Simulation summary

formula  symmetry  system  observed  theory  remark  volume per atom [Å^3/atom]
Hf$_{2}$SrPbO$_{6}$  P4/mmm  -  -  GGA-PBEsol  -  14.0
ordered In$_{0.5}$Ga$_{0.5}$Se  R3m  +2.4% uniaxial deformation along [11$\bar{2}$0]  -  PBE+D3(BJ)  -  26.9
ordered Sc$_{0.5}$Ga$_{0.5}$N  P$\bar{4}$m2  +3% uniaxial deformation along [100]  -  revPBE  -  13.8
FeNiRbF$_{6}$  C2/c  -  -  PBE+U  -  15.8
sylvite (potassium chloride)  -  -  volume = 31.15 Å³/atom (diffraction)  r²SCAN+D3(BJ)  -  29.9
AlCNi$_{3}$  Pm$\bar{3}$m  -  -  GGA-PBEsol  -  10.4
SnZrSr$_{2}$O$_{6}$  C2/m  -  -  MACE-MPA-0 (machine-learned potential)  -  14.0
Sr$_{2}$SbNbO$_{6}$  P4/mmm  -  -  GGA-PBE  -  14.6
nickel trialuminide  R$\bar{3}$m  -  -  PET-OMat-S (machine-learned potential)  -  14.5
TmV3CdO8  Cc  -  -  PBE+U  -  12.6
zinc-blende GaN  F-43m  -  GaN (P63mc): volume = 11.52 Å³/atom (diffraction)  WC  -  11.5
FePtNi2  P-6m2  -1.2% uniaxial strain along [1-100]  -  EAM (force field)  -  11.8
lithium gallate  P4/mmm  -  LiGaO2 (Pna21): volume = 10.75 Å³/atom (diffraction)  PBE+D3  doubtful  8.5
Co$_{3}$PtGeSi$_{3}$  Pm  -  -  GGA-PBE  -  13.1
InSn$_{5}$Cu$_{3}$Au$_{3}$  P3m1  -  -  MACE-MPA-0 (machine-learned potential)  -  21.6
Al$_{4}$Pt  Ccce  -  -  GGA-PBEsol  -  17.4